First-principles data

According to PBEsol, Ca2LaRuO6 [P-1] (remark: not the ground state) has a largest spin moment on one atom of 1.674 μB.

According to AM05, cubic Laves phase NbCr2 (+0.8% strain applied along the [001] axis) has a density of states within about 0.2 eV of the Fermi level of 1.164 states/eV per atom, an energy relative to the unstrained cell of 0.446 meV/atom and a uniaxial stress, positive in tension of 1.383 GPa.

At the HSE06 level, rhombohedral CdTlAs3O6 [No. 146] shows a calculated band gap of 3.6 eV.

At the LAK level, tetragonal Cu2AuIn [No. 123] shows a density of states within about 0.2 eV of the Fermi level of 0.260 states/eV per atom and a mean Fermi velocity of 12.09 10⁵ m/s.

According to r2SCAN, orthorhombic CrAu5 [No. 65] ((001) in-plane biaxial strain of -2.25%) has a density of states within about 0.4 eV of the Fermi level of 0.322 states/eV per atom, a highest zone-centre vibration of the computed cell of 190.7 cm⁻¹ and a largest spin moment on one atom of 3.929 μB.

At the LDA level, cubic AlN [No. 216] shows a volume of 10 Å³/atom. In experiments on AlN (P63mc), the volume is 10.43 Å³/atom (diffraction).

According to r2SCAN+D3(BJ), monoclinic ZrSnTe4 [No. 10] has a lattice constant a of 6.680 Å, a lattice constant b of 3.979 Å, a lattice constant c of 7.301 Å, a density of 6.163 g/cm³, a mean distance to the nearest neighbour of 2.913 Å and a β of the conventional cell of 90.30 °.

At the LDA level, tetragonal Hf8Co2MgAg [No. 139] shows a density of states within about 0.4 eV of the Fermi level of 0.772 states/eV per atom, a spin polarisation near the Fermi level of -2.37 % and a largest spin moment on one atom of 0.217 μB.